Measurements on YTaO4 (P2/c) find a band gap of 5.1 eV (powder, absorption edge and luminescence excitation). DD-r²SCANH with spin-orbit coupling predicts that M'-yttrium tantalate in P2/c has a calculated bandgap energy of 6.63 eV.
In the lab, La2S3 (phase not stated) shows a band gap of 2.8 eV. HSE06 predicts that orthorhombic lanthanum sesquisulfide (La₂S₃) in Pnma has a calculated bandgap energy of 1.73 eV.
evGW0 predicts that orthorhombic lithium metasilicate (Li₂SiO₃) in C222₁ has a calculated bandgap energy of 9.48 eV.
an optimally tuned hybrid with spin-orbit coupling predicts that rhombohedral SnGeO₃ in R3̄ has a calculated bandgap energy of 3.35 eV.
Measurements on Cs2NaBiCl6 (Fm-3m) find an optical gap of 3.42 eV (UV-vis absorption). HSE06 predicts that cubic cesium sodium bismuth chloride (Cs₂NaBiCl₆) in Fm3̄m has a calculated bandgap energy of 4.69 eV.
r²SCAN predicts that CaY2Se4 in Imma has a calculated bandgap energy of 1.47 eV.
r²SCAN gives rhombohedral K₂TiTeO₆ in R3 a calculated bandgap energy of 2.95 eV.
Experimentally, CaSnN2 (R-3m) has a band gap of 2.3 eV (UV-vis diffuse reflectance). r²SCAN predicts that CaSnN2 in R-3m has a calculated bandgap energy of 2.16 eV.
r²SCAN gives hexagonal KZnP in P6₃/mmc a calculated bandgap energy of 1.35 eV.
HSE06 gives Li2CeN2 in P-3m1 a calculated bandgap energy of 2.71 eV.
HSE06 gives trigonal LaNiSbO₆ in P312 a calculated bandgap energy of 3.20 eV.
r²SCAN predicts that Sm6Cu16Al7 in Cm (remark: 4f levels left out) has a calculated bandgap energy of 0.00 eV.
an optimally tuned hybrid with spin-orbit coupling predicts that laurionite-type barium hydroxide iodide has a calculated bandgap energy of 6.53 eV.
HSE06 gives LuOCl in R-3m a calculated bandgap energy of 6.06 eV.
HSE06 predicts that monoclinic Rb₂In₂HfO₆ in C2/m has a calculated bandgap energy of 4.14 eV.
PBEsol gives tetragonal Ba₃Mg₂ in P4/mbm a calculated bandgap energy of 0.00 eV.
HSE06 predicts that monoclinic Cu₂SnF₆ in C2/m has a calculated bandgap energy of 1.54 eV.
HSE06 gives beta-calcium tetraborate a calculated bandgap energy of 8.59 eV.
HSE06 predicts that rhombohedral Ti₃Au₂C₂ in R3̄m has a calculated bandgap energy of 0.00 eV.
HSE06 gives orthorhombic K₄SnSe₄ in Pnma a calculated bandgap energy of 2.67 eV.
HSE06 predicts that monoclinic Pb₂PtBr₆ in P2₁/c has a calculated bandgap energy of 2.93 eV.
In experiments on Cs2CdCl4 (Ruddlesden-Popper n=1, I4/mmm), the optical gap is 4.91 eV (nanostructure, 11 nm, diffuse reflectance UV-vis). DD-r²SCANH with spin-orbit coupling gives K2NiF4-type cesium tetrachlorocadmate a calculated bandgap energy of 6.52 eV.
HSE06 gives orthorhombic Cs₄CdZnO₄ in P2₁2₁2 a calculated bandgap energy of 3.21 eV.
HSE06 gives tetragonal tin(II) chloride fluoride (SnClF) in P4/nmm a calculated bandgap energy of 3.28 eV.
HSE06+D3 gives monoclinic lithium metaplumbate (Li₂PbO₃) in C2/c a calculated bandgap energy of 2.58 eV.
vdW-DF-cx predicts that rhombohedral cesium hexafluoroiodate(V) (CsIF₆) in R3̄ has a calculated bandgap energy of 4.14 eV.
HSE06 predicts that tetragonal potassium tetrafluoropalladate(II) (K₂PdF₄) in I4/mmm has a calculated bandgap energy of 4.47 eV.
HSE06 predicts that trigonal CeTh₂O₆ in P3̄m1 has a calculated bandgap energy of 3.54 eV.
HSE06 predicts that cubic Cu₃PaTe₄ in P4̄3m has a calculated bandgap energy of 1.19 eV.
r²SCAN gives tetragonal Ac₂BiAs in P4/mmm a calculated bandgap energy of 0.13 eV.
In experiments on GaTe0.5Se0.5 (alloy, monoclinic, C2/m), the band gap is 1.8 eV (nanostructure, photoluminescence). vdW-DF-cx predicts that trigonal Ga₂TeSe in P3̄m1 has a calculated bandgap energy of 0.40 eV.
HSE06 gives orthorhombic K₂PdP₂ in Cmcm a calculated bandgap energy of 1.78 eV.